Computed values

Pt [Fm-3m] / GGA-PBE / volume 15.7 Å³/atom [observed: volume 15.09 Å³/atom (diffraction)]